Computed values

1. B2 TiRu in No. 221, external pressure of 1.5 GPa: LDA density of states N(E) averaged over approximately E$_F$ ± 0.2 eV 0.275 states/eV per atom, average Fermi velocity 6.916 10⁵ m/s, directionally averaged bare plasma frequency 5.242 eV, directionally averaged resistivity–mean free path product 13.41 10⁻¹⁶ Ω m²
2. Hf2ZrSnO8 in Pm: SevenNet-l3i5 (machine-learned potential) (remark: without LO-TO splitting) ω$_{max}$(Γ) 687 cm-1
3. cassiterite (SnO$_2$), -3% biaxial strain parallel to (001): PW91 calculated energy gap 0.3 eV [experiment: unstrained SnO2 (rutile, P42/mnm): band gap = 3.8 eV (powder, UV-vis-NIR diffuse reflectance)]
4. NiAg$_2$In in No. 156, external pressure of 8 GPa: LDA density of states N(E) averaged over approximately E$_F$ ± 0.2 eV 0.501 states/eV per atom, average Fermi velocity 5.699 10⁵ m/s
5. ordered SnSe$_{0.5}$Te$_{0.5}$ in No. 166: PET-MAD-S 1.6 (machine-learned potential) volume 30 Å3/atom
6. Ga$_3$AlAs$_3$Sb in No. 6: PET-OMat-S (machine-learned potential) Debye characteristic temperature from elastic data 305.3 K
7. LuCr$_2$Fe$_{10}$ in No. 71: PBE largest atomic spin magnetic moment 2.350 μB
8. TaVTe$_8$ in No. 89, +1.2% biaxial strain parallel to (110): SevenNet-l3i5 (machine-learned potential) E(ε) − E(0) 1.025 meV atom⁻¹, ⟨σ$_∥$⟩ (tension positive) 0.417 GPa
9. GaIn$_2$As$_3$ in No. 63: vdW-DF-C09 (remark: doubtful: it includes the strain energy of another functional's geometry) E$_{form}$ 0.0 eV per atom
10. Na$_2$ZnSe$_2$ in No. 72: PBE calculated direct gap E$_g$,dir 1.802 eV [experiment: band gap = 2.9 eV (powder, diffuse reflectance)]
11. PtCu$_3$Al$_8$ in No. 21, +0.75% biaxial strain parallel to (001): EAM (force field) E(ε) − E(0) 0.305 meV atom⁻¹, ⟨σ$_∥$⟩ (tension positive) 0.410 GPa
12. PbNbO$_3$ in No. 221: PBEsol crystal density 8.785 g/cm3, mean distance to the closest neighbouring atom 2.186 Å, length of lattice vector a 4.037 Å, average Nb-site bond length (6 nearest neighbors) 2.019 Å
13. face-centered cubic Co: r2SCAN volume 11 Å3/atom [experiment: volume = 11.17 Å³/atom (diffraction)]
14. Ti$_2$ZnSn in No. 47, external pressure of 6 GPa: PBEsol length of lattice vector a 2.882 Å, b lattice parameter 3.953 Å, cell parameter along the c axis 5.601 Å, crystal density 7.282 g/cm3, mean distance to the closest neighbouring atom 2.714 Å, shortest Ti–X distance (X in the first shell) 2.639 Å
15. In$_7$BAs$_8$ in No. 25: PET-OMAD-S (machine-learned potential) compression modulus 57 GPa
16. ScYN$_2$ in No. 123: PET-OMat-S (machine-learned potential) E$_{form}$ -1.8 eV per atom